First-principles data

DFT-r2SCAN run on monoclinic BaCaO4Pd (space group P2/m, monoclinic) finished: average electron effective mass = 1.88 m₀
MACE-MPA-0 (machine-learned potential) run on monoclinic AgInMgSi (space group Cm, monoclinic) finished: volume per atom = 21.1 A^3/atom
DFT-r2SCAN run on Al4As3Sb (space group Pmm2), at 1.5 GPa (remark: without LO-TO splitting) finished: highest-frequency Γ mode without LO–TO splitting = 388 cm^-1
DFT-r2SCAN run on monoclinic Ga4Sn (space group C2/m, monoclinic) finished: lowest ω_opt(Γ) (< 0 if imaginary) = 26.55 cm^-1
DFT (LDA) run on trigonal GeSiSn (space group P-3m1, trigonal), biaxially strained by +4.5% in the (0001) plane, cell otherwise fixed finished: N(E) within ~0.2 eV of EF = 0.071 states/eV per atom
OFR2 run on tetragonal Ag2CuTe4V (space group P-42m, tetragonal) finished: hole effective mass (harmonic mean over directions) = 0.547 m₀
DFT-PBEsol run on orthorhombic gallium monoxide (space group Immm, orthorhombic), under 4 GPa finished: lowest ω_opt(Γ) (< 0 if imaginary) = 159.1 cm^-1, average lattice thermal conductivity at 300 K = 18.69 W/(m·K), average κL at 300 K (isotopically pure) = 18.85 W/(m·K)
r2SCAN+SOC run on tetragonal C2CuK (space group P4/mmm, tetragonal) finished: E_form = 0.17 eV per atom
DFT-r2SCAN run on ZrNiGe (space group Pnma) finished: density ρ = 7.928 g/cm^3, average nearest-neighbor distance = 2.520 Å, lattice constant a = 6.561 Å, lattice parameter b = 3.879 Å, cell length c = 7.327 Å, average of the 11 shortest interatomic distances from the Zr site = 2.884 Å; vs expt.: a = 6.553, b = 3.883, c = 7.36 Å (quoted from experiment, on the paper's own axes)
DFT-HSE06 run on tetragonal Cd2OS (space group P-4m2, tetragonal) finished: calculated energy gap = 1.02 eV
DFT-PBEsol run on trigonal La5O9Y (space group P31m, trigonal) finished: low-frequency dielectric constant = 26.5
DFT-PBEsol run on orthorhombic AuCsMgTe2 (space group Cmme, orthorhombic), under biaxial strain of +1.5% in the (010) plane finished: lowest ω_opt(Γ) (< 0 if imaginary) = -26.14 cm^-1
DFT-HSE06 run on hcp Rh (space group P63/mmc), at 4 GPa finished: N(E) within ~0.2 eV of EF = 1.294 states/eV per atom
GAM run on tetragonal HfTi2Zn (space group P4/mmm, tetragonal) finished: E_form = -0.04 eV per atom
DFT-r2SCAN run on RbKLiAs (space group P21/m) finished: average of the 2 shortest interatomic distances from the Li site = 2.475 Å
SCAN run on CaCoGeSi2 (space group I4mm) finished: N(E) within ~0.2 eV of EF = 0.365 states/eV per atom
r2SCAN+D3(BJ) run on monoclinic S5Sb4 (space group P2_1, monoclinic), under 3 GPa finished: volume per atom = 25.1 A^3/atom
DFT-PBEsol run on hexagonal diamond Si (space group P63/mmc), +1% uniaxial strain along [0001] finished: volume per atom = 20.2 A^3/atom; vs expt.: unstrained Si (Fd-3m): volume 20.02 Å³/atom (298 K, diffraction)
MACE-MPA-0 (machine-learned potential) run on tetragonal Cu2LaO2Te2Y (space group P4mm, tetragonal) finished: lowest ω_opt(Γ) (< 0 if imaginary) = 50.31 cm^-1
HSE06+BSE run on orthorhombic magnesium orthosilicate (space group Cmc2_1, orthorhombic), biaxially strained by +2.4% in the (001) plane, cell otherwise fixed finished: index of refraction at 589 nm (excitons included) = 1.817; vs expt.: unstrained Mg2SiO4 (forsterite): refractive index 1.67 (at 589 nm, single value for birefringent crystal)
DFT-r2SCAN run on tetragonal BeCu2S4Si (space group I-42m, tetragonal), biaxially strained by +3% in the (100) plane, cell otherwise fixed (remark: without LO-TO splitting) finished: highest-frequency Γ mode without LO–TO splitting = 539 cm^-1
r2SCAN+D4 run on rhombohedral ordered Mg0.4Hg0.2Zn0.4Te (space group R3m, rhombohedral), +4.5% shear deformation between [0001] and [11-20] finished: energy relative to the unstrained structure = 2.706 meV atom⁻¹, shear stress τ = 0.610 GPa
DFT-r2SCAN run on HfPd2Si (space group P63/mmc), on the lattice of HfPd2Al finished: average nearest-neighbor distance = 2.635 Å, average of the 6 shortest interatomic distances from the Si site = 2.567 Å
MACE-MPA-0 (machine-learned potential) run on tetragonal CuMo4NbPt2 (space group P-4m2, tetragonal) finished: E_form = -0.12 eV per atom
r2SCAN+D3(BJ)-ATM run on orthorhombic silicon dioxide (space group C222_1, orthorhombic) finished: mean electronic dielectric constant ε∞ = 2.151, long-wavelength index of refraction (isotropic average) = 1.467; vs expt.: SiO2 (amorphous): electronic permittivity 2.13; SiO2 (quartz, P3121): refractive index 1.542 (single crystal, at 589.3 nm, birefringent)
r2SCAN+rVV10 run on Fe2Ga2S5 (space group P-3m1), -1.2% uniaxial strain along [11-20] (remark: not the ground state) finished: highest spin moment of any atom = 3.562 μ_B, energy relative to the unstrained structure = 0.327 meV atom⁻¹, uniaxial stress σ (positive in tension) = -1.262 GPa
rSCAN run on table salt, biaxially strained by +2.4% in the (110) plane, cell otherwise fixed finished: energy relative to the unstrained structure = 2.496 meV atom⁻¹, average in-plane normal stress (+ tensile, − compressive) = 1.162 GPa
r2SCAN+D4 run on tetragonal BaMg3Te4 (space group P4/mmm, tetragonal) finished: E_form = -1.12 eV per atom
DFT-PBEsol run on tetragonal InMg2SnSr (space group I4mm, tetragonal) (remark: without LO-TO splitting) finished: highest-frequency Γ mode without LO–TO splitting = 237 cm^-1
DFT-r2SCAN run on AgAlTe2 (space group I-42d), -1.6% biaxial strain in the (110) plane finished: energy relative to the unstrained structure = 3.782 meV atom⁻¹, average in-plane normal stress (+ tensile, − compressive) = -1.233 GPa
SG4 run on triclinic ordered In0.5Ga0.5AsO4 (space group P-1, triclinic) finished: average electron effective mass = 0.22 m₀
DFT-HSE06 run on trigonal ordered Cs1.5Na0.5Mo0.5W0.5O4 (space group P3m1, trigonal), under biaxial strain of +1% in the (0001) plane finished: calculated direct band gap = 6.250 eV